First-principles data

## tetragonal AlB₂N₃ [I4̄m2, #119], at 4.5 GPa
hybrid DFT (HSE06) results
calculated minimum direct energy gap: 5.019 eV

## tetragonal Sr₄SbTe₂Cl [I4/mmm, #139], +1.2% biaxial strain in the (100) plane
TM results
calculated minimum direct energy gap: 1.117 eV

## Ga4CO4 [I-4]
B1WC results
calculated minimum direct energy gap: 3.404 eV

## Ga2Al3P4As [Imm2], +1.2% biaxial strain in the (010) plane
HISS results
calculated minimum direct energy gap: 2.519 eV

## orthorhombic HgZn₃SeTe₃ [Pmm2, #25]
HISS+SOC results
calculated minimum direct energy gap: 1.408 eV
reciprocal of the direction-averaged inverse hole effective mass: 0.205 mₑ
Hill shear modulus: 24.82 GPa
Young's modulus (Voigt–Reuss–Hill average): 64.35 GPa
Poisson's ratio ν_H in the Hill approximation: 0.296
longitudinal wave velocity of the polycrystalline aggregate: 3.687 km s⁻¹

## CdZn2Te3 [Cc], -0.75% biaxial strain in the (001) plane
DFT (LDA) results
calculated minimum direct energy gap: 0.775 eV

## BaMoO4 [Cmcm]
evGW@r2SCAN results
calculated minimum direct energy gap: 7.443 eV
experimental value: BaMoO4 (scheelite, I41/a): optical gap 4.47 eV (powder, ball-milled 30 min at 850 rpm, crystallite size 27 nm, UV-Vis absorption)

## α-boron, +2.25% uniaxial strain along [11-20], other dimensions held
r2SCAN0 results
calculated minimum direct energy gap: 3.467 eV
experimental value: B (amorphous): smallest direct gap 1.38 eV (film, from spectral dependence of imaginary permittivity, optical constants)

## LiSrAs [P-6m2], on the lattice of LiSrP
hybrid DFT (HSE06) results
calculated minimum direct energy gap: 1.633 eV

## rhombohedral IGZO [R3m, #160], +4.5% shear strain between [0001] and [11-20]
evGW0@PBEsol results
calculated minimum direct energy gap: 3.148 eV
experimental value: unstrained InGaZnO4 (R-3m): band gap 3.5 eV (single crystal)

## CdIn2SiAs4 [I-42m]
hybrid DFT (HSE06) results
calculated minimum direct energy gap: 0.931 eV

## trigonal Pb₃S₂Te [P3̄m1, #164]
DFT (LDA) results
calculated minimum direct energy gap: 0.471 eV

## wurtz-stannite Ag₂CdSiS₄, +2.4% shear strain between [010] and [100]
GLLB-SC results
calculated minimum direct energy gap: 2.394 eV
experimental value: unstrained Ag2CdSiS4 (Pmn21): band gap 2.56 eV (powder, diffuse reflectance)

## Pb4CdSTe4 [R-3m], -0.8% biaxial strain in the (0001) plane
DFT (LDA) results
calculated minimum direct energy gap: 0.624 eV

## half-Heusler HfPtGe, at 15 GPa
DFT (LDA) results
calculated minimum direct energy gap: 2.179 eV

## LiVOsPb [F-43m]
SCAN results
calculated minimum direct energy gap: 0.995 eV